DFT results

compound & space group & case & theory & remark & volume [Å³/atom] & measured \\
\hline
Ge2NY4 & I4/mmm, no. 139 & - & optB86b-vdW & - & 22.5 & - \\
GeSi3 & Cmcm & -2.25% biaxial strain in the (001) plane & GFN1-xTB (tight binding) & - & 21.9 & - \\
LaPt5Al2 & I4/mmm & - & HSE & - & 16.5 & - \\
InZn & I41/amd, no. 141 & - & PET-MAD-S 1.6 (machine-learned potential) & - & 20.0 & - \\
double perovskite Ba2CdO6W & - & - & PET-OMat-S (machine-learned potential) & - & 15.3 & - \\
La2PtAl & Amm2 & - & GGA-PBEsol & - & 25.9 & - \\
MoTaW4 & Cmm2, no. 35 & - & vdW-DF2 & - & 17.3 & - \\
Ga3Mg2Ni & Pmm2, no. 25 & - & r²SCAN & - & 16.6 & - \\
RuSi2Zr2 & Immm, no. 71 & uniaxial strain ε = +1% along [001] & PET-OMat-S (machine-learned potential) & - & 16.9 & - \\
Ag3In & Pmm2 & - & GGA-PBEsol & - & 17.8 & Ag3In (Pm-3m): volume = 17.79 Å³/atom (diffraction) \\
Na2La4Ta2S11O & P1 & at 3 GPa & r²SCAN & - & 21.6 & - \\
AsGa2N4Sb3 & R3m, no. 160 & - & WC & doubtful: it relaxed to a cell whose proportions differ from the given one's by over 8% & 18.2 & - \\